Simulation summary

Ga2InP3 [P3m1], -0.75% biaxial strain in the (0001) plane; r²SCAN; electron effective mass 0.12 m_e
CaPd2 [Fd-3m], on the lattice of BaPd2; PET-OMat-S (machine-learned potential); lowest optical phonon at the zone centre (negative if imaginary) 65.56 cm⁻¹
Nb2Si3C5 [P3m1, trigonal]; LDA (remark: doubtful: it includes the strain energy of another functional's geometry); formation energy 0.0 eV/atom
cubic perovskite BaRuO3; PBEsol (remark: doubtful); density of states within about 0.2 eV of the Fermi level 0.689 states/eV per atom; largest spin moment on one atom 0.820 μB
SrBaTi2O6 [P4/mmm, tetragonal], +2% biaxial (001) strain at constant perpendicular cell length; PBEsol; mean distance to the nearest neighbour 2.141 Å; shortest distance from Ba to its first shell of neighbours 2.836 Å; longest distance from Ba to its first shell of neighbours 2.849 Å
ZrNbO4 [P4/mmm], +2.25% shear strain between [110] and [001]; optB88-vdW; density of states within about 0.2 eV of the Fermi level 0.726 states/eV per atom
fct PtCo; SCAN (remark: not the ground state); magnetic moment 0.0 μB/atom [experiment: net moment = 1.2 μB/atom]
Ge2Si [P3m1], -1% uniaxial strain along [11-20]; r²SCAN; lattice constant a 3.931 Å; lattice constant c 19.53 Å; density 4.433 g/cm³; mean distance to the nearest neighbour 2.404 Å; shortest distance from Si to its first shell of neighbours 2.381 Å; longest distance from Si to its first shell of neighbours 2.416 Å